Simulation summary

Within PBEsol ΔSCF on r2SCAN+rVV10 geometries, a Hf atom (bonded to 4 O, and to N of the surface) of intact adsorbed Hf(OiPr)4 on β-Si3N4(0001) with 6.0 NH2 and 6.0 NH per nm² (coverage 0.67 per nm²) (remark: its lab check passed, but had no case like this; its calibration, in a metal, may not carry over; less sure for a transition metal in a compound) is found to have a core-level Hf 4f7/2 binding energy (from the vacuum level of the adsorbate-free surface, calibrated to one measured line) of 19.73 eV.
a single N adatom on Fe(100) was studied in r2SCAN+rVV10 (remark: not checked against measurements), where its adsorption energy from the free atom (negative if bound) equals -6.356 eV.
Si2H6 adsorbed on the Mo(110) surface precovered with 1.7 × 10^14 (CH3)3CN/cm² (1.75 nm² cell) was studied in r2SCAN+rVV10//rev-vdW-DF2 (remark: the same calculation in rev-vdW-DF2 missed its lab check on clean surfaces; an adsorbed state may be short-lived; only a state on top of the layer, and a chemisorbed one may have been missed; it may split as it lands), where its adsorption energy (negative if bound) equals -0.31 eV.
Within r2SCAN+rVV10, epitaxial Zn strained to the in-plane lattice of Cu(100) (1 monolayer) is found to have a work function of 4.53 eV, a shortest distance from the first layer to substrate Cu of 2.59 Å, a Bader charge per atom of the first layer of 0.06 e and a magnitude of the top layer's Hirshfeld spin moment per atom of 0.00 μB.
Within r2SCAN+rVV10//rev-vdW-DF2, the reaction TaH3Cp2* → TaH2Cp2* + H* on Si-terminated TaSi2(10-12) (remark: this method puts whole depositions too far uphill) is found to have a reaction energy (each species adsorbed separately) of -1.06 eV.
perovskite AgNbO3 (stress-free, space group P21/c) was studied in r2SCAN+rVV10 (remark: not checked against measurements), where its share of Ag in the valence band edge equals 0.63, its share of O in the valence band edge equals 0.36, its share of Nb in the conduction band edge equals 0.91 and its share of O in the conduction band edge equals 0.09.
The reaction H2O(g) → OH* + H* (dissociative adsorption) at the two atoms of one dimer (bare Si and bare Si) on H-terminated Si(001)-(2×1) except at the reaction site (2.36 nm² cell) was studied in r2SCAN+rVV10, where its O-Si distance at the transition state (a bond that the reaction forms) equals 1.83 Å, its H-Si distance at the transition state (a bond that the reaction forms) equals 1.93 Å, its O-H distance at the transition state (a bond that the reaction breaks) equals 1.21 Å and its lower bound on the transition state's imaginary frequency equals 1165 cm-1.
Within r2SCAN+rVV10, the reaction Ru(acac)2(CO)2 → Ru(acac)(CO)2* + acac* (Ru(acac)2(CO)2 = bis(acetylacetonato)dicarbonylruthenium) on model native oxide of W: a-WO3, 4.1 OH nm⁻² (1.46 nm² cell) (remark: one patch of a glass that a learned potential made) is found to have a Bader charge of the reacting W atom at the transition state of 3.04 e and a Bader charge of the reacting Ru atom at the transition state of 1.35 e.
Dy-doped anatase TiO2 with 2 Dy substituting for Ti and 1 oxygen vacancy per 12 formula units (lowest arrangement found, stress-free, space group P1, the ideal anatase cell's axes a ≤ b, single domain at 0 K and fixed strain) was studied in r2SCAN+rVV10 with PBEsol's Born charges and ε∞ (remark: this method missed its lab check; the anatase cell is partly reconstructed), where its permittivity between fields of ±1 MV/cm (along b) equals 31.2, its polarization induced by 1 MV/cm (along b, in the stiffer sense) equals 2.65 μC/cm², its energy density stored at 1 MV/cm (along b, in the stiffer sense) equals 1.31 J/cm³, its polarization induced by 1 MV/cm (along b, in the softer sense) equals 2.70 μC/cm² and its energy density stored at 1 MV/cm (along b, in the softer sense) equals 1.34 J/cm³.
Within r2SCAN+rVV10//rev-vdW-DF2, Al(CH3CH(CH2)CH3)2F adsorbed on the Al-terminated Al3Ti(110) surface (remark: the same calculation in rev-vdW-DF2 missed its lab check; some starts fell apart, so it may be short-lived) is found to have an adsorption energy (negative if bound) of -1.78 eV and a formation energy (against Al(s), CH4(g), HF(g) and H2(g)) of 2.64 eV.
S at an Al site of the [-111] Σ7 (321) symmetric tilt grain boundary in NiAl with the CsCl structure (most stable site, one solute atom per 0.92 nm²) was studied in DFT (r2SCAN), where its shortest S-Ni distance from the solute equals 2.27 Å, its shortest S-Al distance from the solute equals 2.57 Å, its Bader charge of the S solute equals -0.92 e and its Voronoi volume of the S solute equals 11.8 Å³.
Within PBE0-D3(BJ)//ωB97X-D3(BJ), the gas-phase reaction HfCpCl3 + cyclo[NHSiH2NHSiH2] → Hf(cyclo[NSiH2NHSiH2])Cl3 + CpH (second reactant: a molecular model of a silazane ring of two Si; surface modeled: silicon nitride) (remark: not checked against measurements; a structure keeps a stray imaginary mode) is found to have an activation enthalpy at 298 K (from separated reactants, singlet path) of 95.5 kJ/mol.
Within transition-state theory on RPBE//r2SCAN+rVV10, the reaction BH3(g) → BH2* + H* (dissociative adsorption) at the two atoms of one dimer (bare Ge and bare Ge) on clean Si(001)-(2×1) with its surface layer replaced by Ge (2.36 nm² cell) (remark: r2SCAN+rVV10 missed its lab check on barriers) is found to have a log10 of the rate constant of crossing the barrier in s⁻¹ (from the adsorbed state, 400 °C) of 12.0 and a log10 of the rate constant of crossing the barrier in s⁻¹ (from the adsorbed state, 600 °C) of 12.3.
the conversion of HF and Si(NH2)(OSiH3)3 to SiF(NH2)(OSiH3)2 and SiH3(OH) in an aqueous medium (undissociated molecules at 1 mol/L in pure water, no explicit solvent) was studied in ωB97M-V/C-PCM//B3LYP-D4 (remark: checked against only a few measurements), where its Gibbs energy of reaction at 25 °C equals -30.9 kJ/mol.
The 11 O atoms (those within 4 Å of the defect) at interstitial H (charge -1; as H on metal; nearest metals Zn at 1.7 Å, Zn at 1.7 Å, In at 2.8 Å, Ga at 3.0 Å and Zn at 3.4 Å) in amorphous In-Ga-Zn oxide (In:Ga:Zn = 1:1:4) was studied in DFT (r2SCAN) (remark: not checked against measurements; a learned potential made the glass; usually not the lowest form at this charge; without the cell's charged background, about 0.2 eV higher per unit of positive charge), where its mean initial-state O 1s binding-energy shift (relative to the same atoms without the defect) equals -0.05 eV.
An O atom (bonded to 1 In, 1 Ga and 1 Zn; to 1 In, 1 Ga and 2 Zn without the defect; 2.16 Å from the defect) at an O vacancy (charge 0; the missing O was bonded to 2 In and 1 Ga; nearest metals In at 1.7 Å, In at 1.8 Å, Ga at 2.2 Å, Ga at 2.9 Å and In at 3.4 Å) in amorphous InGaZnO4 of low density (5.24 g/cm³) was studied in HSE06 on r2SCAN geometries (remark: such values missed their lab check; a learned potential made the glass; the sign means little, as η is near 1), where its quadrupole coupling C_Q of ¹⁷O equals -3.35 MHz.
Within HSE06-D3(BJ)//r2SCAN+rVV10, the reaction O-H* + TaCl5 → O-TaCl4* + HCl (first ligand exchange) on hydroxylated monoclinic HfO2(-111) surface with terminal and bridging OH densities of 2.3 and 2.3 nm⁻², respectively (1.31 nm² cell) (remark: not checked against measurements; other bonds change too) is found to have an adsorption energy before reaction (negative if bound) of -3.38 eV, a reaction energy (from the separated reactants to the separated products) of -1.46 eV, a reaction energy (from the separated reactants to the adsorbed products, before desorption) of -2.14 eV and a desorption energy of the gaseous product of 0.68 eV.
Interstitial N paired with Mn substituting for Al in cubic Al (aluminum) (space group No. 225) (108-site supercell, 1.93 Å apart, sharing no host neighbours, N beside 3 Al) was studied in DFT (r2SCAN), where its change in the relaxation volume on pairing equals 1.7 Å³, its largest displacement of a host atom equals 0.13 Å, its Bader charge of Mn equals -0.04 e, its shortest Mn-Al distance equals 2.69 Å, its displacement of Mn off the lattice site equals 0.16 Å and its Bader charge of N equals -2.22 e.
Within DFT-LDA, polar o-phase HfO2 with Si replacing 6.25% of the cations plane by plane, in adjacent cation planes normal to its b axis (stress-free, Hf30Si2O64 cell, uniform polarization reversal with the polar and spacer layers swapping roles) (remark: the same calculation in r2SCAN+rVV10 missed its lab check; real films switch at far lower fields) is found to have an intrinsic coercive field from the path's steepest slope (forward) of 5.8 MV/cm and an intrinsic coercive field from the path's steepest slope (backward) of 9.0 MV/cm.
Within r2SCAN+rVV10, one CO molecule in porous OSG low-k dielectric (SiCOH) with Si:CH3 = 3:2 (represented by Si27C18O45H54) (at one cell's bottleneck, centred 2.93 Å from the nearest atom of the undisturbed glass, closest contact C to H 2.85 Å) (remark: not checked against measurements; the glass is a bond-switching model; what the saddle joins is unconfirmed; a lower path may be missing; the top is approximate, as no saddle converged) is found to have a barrier to permeation (highest point of the easiest path through the glass, relative to the free gas) of -0.13 eV, a barrier to diffusion (highest point of the easiest path through the glass, relative to the lowest site) of 0.11 eV and a zero-point correction to the barrier to permeation of 0.01 eV.
orthorhombic BaSi (barium monosilicide) (space group No. 63) (axes c < a < b) was studied in DFT (PBEsol), where its lattice constant a equals 4.945 Å, its lattice constant b equals 11.936 Å and its lattice constant c equals 4.072 Å. In the lab, it shows a = 5.028, b = 11.929, c = 4.131 Å (diffraction, on the paper's own axes).
the reaction of adsorbed W(CH3)2 with adsorbed H to form adsorbed W(CH3) and adsorbed CH4 on the Si-terminated (112) surface of WSi2 in the tetragonal structure was studied in harmonic transition-state theory on rev-vdW-DF2 (remark: this method missed its lab check on barriers; a much lower path may exist), where its log10 of the forward rate constant in s⁻¹ (200 °C, per site at unit coverages) equals 0.7, its log10 of the forward rate constant in s⁻¹ (300 °C, per site at unit coverages) equals 3.0, its log10 of the forward rate constant in s⁻¹ (400 °C, per site at unit coverages) equals 4.7 and its log10 of the backward rate constant in s⁻¹ (300 °C, per site at unit coverages) equals 1.6.
Within HISS + transition-state theory with a kT/h prefactor, near-interface regular oxygen atom, a-HfO2 on a-In2O3 (0.7 Å into the amorphous HfO2 from interface 2, total charge +1, reaction: O-H → H on another O, sought towards the channel's middle) (remark: one path at one site in one model; not checked against measurements) is found to have a log10 of the zero-point-corrected forward rate per second (at 125 °C) of 3.6, a log10 of the zero-point-corrected forward rate per second (at 400 °C) of 7.7, a log10 of the zero-point-corrected reverse rate per second (at 125 °C) of 0.1 and a log10 of the zero-point-corrected reverse rate per second (at 400 °C) of 5.5.
Within CCSD(T)//ωB97X-D3(BJ), the gas-phase electron-impact dissociative ionization BF + e⁻ → B⁺ + F + 2e⁻ (remark: not checked against measurements) is found to have a thermochemical threshold energy at 0 K of 15.99 eV.